Computed values

When undoped Bi2OS2 (tetragonal layered, CeOBiS2 type, P4/nmm) is measured, the band gap is 0.99 eV (powder, diffuse reflectance). When Sb substituting for S (4-fold site) in Bi2OS2 (Cmme) (1 in 12) is calculated with DD-r²SCANH (remark: doubtful: a missing or small moment may come from starting with too little spin, or none), the calculated maximum bandgap in the neighbourhood of the Fermi energy is 0.366 eV, the calculated E_LUMO − E_HOMO is 0.000 eV, the net μ_spin per cell is 0.000 Bohr magnetons and the max. atomic spin moment ms is 0.000 Bohr magnetons.